NaYIn2I6 (sodium yttrium indium iodide) [R3]
functional: HSE06
calculated bandgap energy: 3.52 eV

Zr2BC [Cmcm]
functional: PBEsol
calculated bandgap energy: 0.00 eV

A15 V3Al, biaxially strained by +1% in the (001) plane
functional: LDA (VWN)
calculated bandgap energy: 0.00 eV
experimental value: unstrained V3Al (A15, Pm-3n): band gap 0 eV (a metal, no gap)

Ba2SrMgTe4 (barium strontium magnesium telluride) [P2/m]
functional: r2SCAN
calculated bandgap energy: 1.88 eV

CH4N2Se [P-421m]
functional: rVV10
calculated bandgap energy: 3.10 eV

intermetallic LiTiCoSn [F-43m]
functional: PBEsol
calculated bandgap energy: 1.07 eV

CaAuAs (calcium gold arsenide) [P-6m2], uniaxially strained by +1.2% along [1-100]
functional: HSE06
calculated bandgap energy: 0.00 eV

In2BiS4 (indium bismuth sulfide) [Imma], uniaxially strained by +1.5% along [010]
functional: r2SCAN
calculated bandgap energy: 0.00 eV

CdMgSe2 (cadmium magnesium selenide) [P3m1]
functional: LDA
calculated bandgap energy: 1.00 eV

4H-zinc sulphide [P63mc], uniaxially strained by -1% along [0001]
functional: HSE06@PBE
calculated bandgap energy: 3.47 eV
experimental value: unstrained ZnS (4H, P63mc): band gap 3.85 eV

In7Te [Fm-3m]
functional: HSE06
calculated bandgap energy: 0.00 eV

ZrPt2SSe5 [P3m1]
functional: HSE06+D3(BJ)
calculated bandgap energy: 0.00 eV

GaAlO3 (gallium aluminum oxide) [Pnma]
functional: PBEsol
calculated bandgap energy: 2.77 eV
experimental value: GaAlO3 (alloy, R-3c): band gap 6.45 eV (film, XPS energy-loss onset)

CaNiO3 [P63mc]
functional: evGW0@r²SCAN
calculated bandgap energy: 3.53 eV

C3H5N3O4 [Cc]
functional: PBEsol+D3(BJ)
calculated bandgap energy: 3.60 eV

zirconium nitride iodide (ZrNI) [P4/nmm]
functional: optB88-vdW+U
calculated bandgap energy: 1.76 eV

Cu3SbTe4 [C2/m]
functional: WC
calculated bandgap energy: 0.00 eV

Cd2GeSe4 [I-42m]
functional: PBEsol
calculated bandgap energy: 1.28 eV

Sc3AsS3 [Cm]
functional: HSE06
calculated bandgap energy: 2.48 eV

C20H8S2 [P21/c]
functional: DD-r²SCANH
calculated bandgap energy: 3.09 eV

AgCdAlTe3 (silver cadmium aluminum telluride) [Cm], biaxially strained by +0.8% in the (001) plane
functional: HSE06
calculated bandgap energy: 1.28 eV

intermetallic NbMnGa [P63/mmc]
functional: rMGGAC
calculated bandgap energy: 0.00 eV

Cu2ZnCl4 (copper zinc chloride) [I-42m]
functional: HSE03
calculated bandgap energy: 2.86 eV

Pt2GeSn [Fdd2]
functional: HSE12
calculated bandgap energy: 0.00 eV

alpha-magnesium pyrovanadate, uniaxial ε_[010] = -3%, ε⊥ = 0
functional: PBEsol
calculated bandgap energy: 3.23 eV

cesium hexafluoroaluminate (Cs3AlF6) [I4/mmm]
functional: HSE06
calculated bandgap energy: 7.82 eV

TiSn3SSe7 [P3m1], biaxially strained by -1.5% in the (0001) plane
functional: HSE06+D3
calculated bandgap energy: 0.59 eV

lithium superoxide (LiO2) [P42/mnm]
functional: r2SCAN
calculated bandgap energy: 0.00 eV

In4Ga2N3As3 [P3m1], biaxially strained by +1.5% in the (0001) plane
functional: r2SCAN
calculated bandgap energy: 0.00 eV

C4H16B5NO11 [P1]
functional: rVV10
remark: doubtful: the cell isn't fully relaxed
calculated bandgap energy: 5.19 eV

SrPdCuZn [R3m], on the lattice of SrNiCuZn
functional: HSE06
calculated bandgap energy: 0.00 eV

C6F4S4 [P21/c]
functional: GW (G0W0@r²SCAN)
calculated bandgap energy: 2.98 eV